At the DFT (PBE) level, a sheet of Hf3TiSe4Te4 shows a mean density of states in a window of roughly ±0.2 eV centred on E_F of 0.232 states/eV per atom. At the WC level, B1 LaP (remark: doubtful) shows a mean density of states in a window of roughly ±0.2 eV centred on E_F of 0.115 states/eV per atom. At the r2SCAN+rVV10 level, LaCrGe₃ [P6₃/mmc] (biaxially strained by -3% in the (0001) plane) shows a mean density of states in a window of roughly ±0.2 eV centred on E_F of 0.367 states/eV per atom, a spin polarization near E_F of 40.71 % and a maximum local spin moment of 2.399 Bohr magnetons. As measured, unstrained LaCrGe3 (hexagonal BaNiO3-type, P63/mmc) has an ordered moment of 1.25 μB (for Cr). According to DFT (PBE), InSbTe3 [Immm] (at 4 GPa) (remark: doubtful) has a mean density of states in a window of roughly ±0.2 eV centred on E_F of 0.360 states/eV per atom. At the DFT (PBE) level, HfCrNO [R3m] shows a mean density of states in a window of roughly ±0.2 eV centred on E_F of 0.421 states/eV per atom, an average electron speed at the Fermi level of 2.539 10⁵ m/s, a spin polarization near E_F of -87.55 % and a maximum local spin moment of 1.238 Bohr magnetons. According to DFT (PBE), CoAuSi₂As₂ [R3m] (in the CoZnSi₂As₂ lattice) has a mean density of states in a window of roughly ±0.2 eV centred on E_F of 0.529 states/eV per atom. According to DFT (PBE), NiSi2 [Fm-3m] (-1.6% biaxial strain in the (110) plane) has a mean density of states in a window of roughly ±0.2 eV centred on E_F of 0.302 states/eV per atom, an average electron speed at the Fermi level of 6.594 10⁵ m/s, a ΔE vs. the undeformed cell of 4.759 meV atom⁻¹ and a mean in-plane stress σ_∥ (positive = tensile) of -3.692 GPa. According to DFT-LDA, Ti3V2C2N3 [R3m] (+5.4% shear strain between [0001] and [1-100]) has a mean density of states in a window of roughly ±0.2 eV centred on E_F of 0.435 states/eV per atom, a ΔE vs. the undeformed cell of 20.24 meV atom⁻¹ and a tangential stress of 13.51 GPa. According to RPBE, ScZnTlC₂ [P4̄m2] (in the ScZnInC₂ lattice) (remark: doubtful) has a mean density of states in a window of roughly ±0.2 eV centred on E_F of 0.157 states/eV per atom. According to LAK, CsCl-type ZrRu has a mean density of states in a window of roughly ±0.2 eV centred on E_F of 0.227 states/eV per atom and an average electron speed at the Fermi level of 7.054 10⁵ m/s. At the DFT (r2SCAN) level, CsCl-type ZrCu shows a mean density of states in a window of roughly ±0.2 eV centred on E_F of 1.386 states/eV per atom and an average electron speed at the Fermi level of 2.924 10⁵ m/s. According to RPBE+D3+SOC, Li₂Ag₄ZnPb [R3̄m] (biaxially strained by -2.4% in the (0001) plane) has a mean density of states in a window of roughly ±0.2 eV centred on E_F of 0.282 states/eV per atom. According to DFT (r2SCAN), Ti₂S₃Se [P3m1] has a mean density of states in a window of roughly ±0.2 eV centred on E_F of 0.160 states/eV per atom. At the r2SCAN+D3(BJ) level, Ga-II [I4̄3d] shows a mean density of states in a window of roughly ±0.2 eV centred on E_F of 0.393 states/eV per atom. At the DFT (PBEsol) level, rutile-type WO₂ shows a mean density of states in a window of roughly ±0.2 eV centred on E_F of 0.243 states/eV per atom, a VRH shear modulus G of 158.2 GPa, a modulus of elasticity (Hill average) of 406.2 GPa, a C11 of 457.0 GPa, a C12 of 346.9 GPa and a C13 of 169.3 GPa. At the DFT (PBE) level, CoNiAl2 [P2/m] (+1.5% biaxial strain in the (010) plane) shows a mean density of states in a window of roughly ±0.2 eV centred on E_F of 0.681 states/eV per atom, an average electron speed at the Fermi level of 3.429 10⁵ m/s, a spin polarization near E_F of -39.97 %, a maximum local spin moment of 0.838 Bohr magnetons, a ΔE vs. the undeformed cell of 4.156 meV atom⁻¹ and a mean in-plane stress σ_∥ (positive = tensile) of 3.789 GPa. According to DFT-LDA, ZrTi₅ [P6̄m2] (uniaxially strained by +3% along [112̄0]) has a mean density of states in a window of roughly ±0.2 eV centred on E_F of 1.128 states/eV per atom. At the DFT (PBEsol) level, CdGeCO [P3m1] shows a mean density of states in a window of roughly ±0.2 eV centred on E_F of 0.614 states/eV per atom and an average electron speed at the Fermi level of 3.224 10⁵ m/s. At the PW91 level, Hf₃P₂S₃ [P6̄2m] shows a mean density of states in a window of roughly ±0.2 eV centred on E_F of 0.148 states/eV per atom. According to DFT (PBEsol), Mo₂Co₂NiSi₄ [P3m1] has a mean density of states in a window of roughly ±0.2 eV centred on E_F of 0.488 states/eV per atom. At the SCAN level, HfSi₃C₂Ge₂ [P3m1] (pressurized to 16 GPa) shows a mean density of states in a window of roughly ±0.2 eV centred on E_F of 0.235 states/eV per atom. At the LAK level, AuAg₃Sn₄ [P2/m] shows a mean density of states in a window of roughly ±0.2 eV centred on E_F of 0.331 states/eV per atom. At the DFT (PBE) level, Ba₂HfNbO₆ [P4/mmm] shows a mean density of states in a window of roughly ±0.2 eV centred on E_F of 0.249 states/eV per atom. According to AM05, PtNi₃Si₄ [Pm] (biaxially strained by +0.75% in the (001) plane) has a mean density of states in a window of roughly ±0.2 eV centred on E_F of 0.272 states/eV per atom. According to DFT (PBEsol), Ta₂W₂HfC₅ [C2] (pressurized to 8 GPa) has a mean density of states in a window of roughly ±0.2 eV centred on E_F of 0.629 states/eV per atom. At the optB88-vdW level, Fe₄STe₃ [Pmm2] (biaxially strained by +2% in the (100) plane) (remark: doubtful) shows a mean density of states in a window of roughly ±0.2 eV centred on E_F of 0.757 states/eV per atom, a spin polarization near E_F of -11.54 % and a maximum local spin moment of 1.996 Bohr magnetons. At the DFT (PBE) level, rock-salt ZrN [Fm-3m] shows a mean density of states in a window of roughly ±0.2 eV centred on E_F of 0.342 states/eV per atom, an average electron speed at the Fermi level of 9.989 10⁵ m/s, a VRH shear modulus G of 148.6 GPa, a modulus of elasticity (Hill average) of 372.1 GPa, a C11 of 532.8 GPa and a C12 of 108.8 GPa. As measured, it has a shear modulus of 159 GPa (NaCl type), a Young's modulus of 510 GPa (fcc), a C11 of 471 GPa (295 K, neutron scattering) and a C12 of 88 GPa (rock salt). At the r2SCAN+rVV10 level, HfWN₂ [P3̄m1] shows a mean density of states in a window of roughly ±0.2 eV centred on E_F of 0.192 states/eV per atom and an average electron speed at the Fermi level of 4.412 10⁵ m/s. At the DFT-LDA level, WVSeTe₃ [P3m1] (remark: doubtful) shows a mean density of states in a window of roughly ±0.2 eV centred on E_F of 0.434 states/eV per atom and a spin polarization near E_F of -4.74 %. According to AM05, MnFeCo₃Pd₃ [P4mm] (in the MnFeCo₃Ni₃ lattice) has a mean density of states in a window of roughly ±0.2 eV centred on E_F of 1.196 states/eV per atom, a spin polarization near E_F of 26.56 % and a maximum local spin moment of 2.711 Bohr magnetons. According to LAK, SnZr₂CGe₂ [I4̄m2] (biaxially strained by -4.5% in the (001) plane) has a mean density of states in a window of roughly ±0.2 eV centred on E_F of 0.456 states/eV per atom, a ΔE vs. the undeformed cell of 25.10 meV atom⁻¹ and a mean in-plane stress σ_∥ (positive = tensile) of -3.113 GPa. According to LAK, Pd₂Si [P6₃/mmc] (pressurized to 3 GPa) has a mean density of states in a window of roughly ±0.2 eV centred on E_F of 0.395 states/eV per atom.